{"compound": "CrMoN2", "space_group": "P-3m1", "method": "r2SCAN", "density of states within about 0.2 eV of the Fermi level [states/eV per atom]": 0.624, "mean Fermi velocity [10⁵ m/s]": 4.691}
{"compound": "WTeO6", "space_group": "Fm-3m", "method": "PBEsol", "energy of formation [eV per atom]": -1.52}
{"compound": "LiGaSSe", "space_group": "P3m1", "system": "+2% isotropic strain within the (0001) plane", "method": "LDA", "volume [Å³ per atom]": 20.5}
{"compound": "LiGaSe2", "space_group": "P-4m2", "system": "Pm ordered phase, 67% dissimilar pairs", "method": "PBEsol", "energy relative to the R3m order [meV/atom]": -86.71}
{"compound": "MgIn2SbP", "space_group": "P63mc", "method": "PBE", "density of states within about 0.2 eV of the Fermi level [states/eV per atom]": 0.218}
{"compound": "CoF2", "space_group": "P42/mnm", "system": "+1.6% (001) biaxial strain, out-of-plane dimension fixed", "method": "LDA", "largest spin moment on one atom [μB]": 2.651, "experimental value": "unstrained CoF2 (rutile, P42/mnm): ordered moment = 2.57 μB (powder, for Co, neutron diffraction)"}
{"compound": "TaNbMoP3", "space_group": "P3m1", "system": "-1% isotropic strain within the (0001) plane", "method": "PBEsol", "volume [Å³ per atom]": 14.9}
{"compound": "Ge3Si3C", "space_group": "Cm", "system": "-1% uniaxial strain along [001]", "method": "PBEsol", "density of states within about 0.4 eV of the Fermi level [states/eV per atom]": 0.075}